Computed values

ordered Hg₀.₂₅Zn₀.₇₅S₀.₂₅Se₀.₇₅ (Cm) / PET-OMat-S (machine-learned potential) / bulk modulus: 54 GPa
IrNiCoCu (P3m1) / DFT-r2SCAN / energy of formation: 0.1 eV per atom
germanium monoselenide (GeSe) (P6₃/mmc), at 1 GPa / vdW-DF-cx / volume: 23 Å³ per atom [observed: GeSe (Pnma) at ambient pressure: volume 22.57 Å³/atom (diffraction)]
ordered Ba₀.₅Sr₀.₂₅Ca₀.₂₅S (P2/m) / SCAN+rVV10 / calculated smallest direct gap: 2.524 eV
Mn₄CuAgGa₂ (Pm) / DFT-HSE06 (remark: doubtful: the run may have ended in a false, metastable or unconverged electronic or spin state) / volume: 13 Å³ per atom
Eu₂Pt (Fm3̄m) / DFT-HSE06 / calculated band gap: 0.0 eV
BaCu₂P₂ (I4/mmm), +3.6% biaxial strain in the (100) plane / DFT-PBEsol / density of states within about 0.2 eV of the Fermi level: 0.496 states/eV per atom / energy relative to the unstrained cell: 21.26 meV/atom / mean in-plane stress, positive in tension: 4.926 GPa
CdAl₄Sb₄Se (R3m), -1.2% uniaxial strain along [11-20] / DFT-r2SCAN / mean electron mass: 0.15 electron masses
C₇H₉NO₂S (P1), at 2 GPa / rVV10 (remark: doubtful: the cell isn't fully relaxed) / mean electron mass: 1.86 electron masses
Cd3Hg2Se2Te3 (Cm), -0.8% biaxial strain in the (001) plane / MACE-MPA-0 (machine-learned potential) / energy relative to the unstrained cell: 0.967 meV/atom / mean in-plane stress, positive in tension: -0.566 GPa
TaZnAl₂ (I4̄m2) / WC / density of states within about 0.2 eV of the Fermi level: 0.353 states/eV per atom / mean Fermi velocity: 5.289 10⁵ m/s / shear modulus (Hill average): 91.87 GPa / Young's modulus (Hill average): 225.6 GPa / energy relative to the I4/mmm structure: 2.04 meV/atom / Poisson's ratio (Hill average): 0.228
WMn₂AlB₄ (Pmmm) / DFT-HSE06 / net moment: 0.7 μB per atom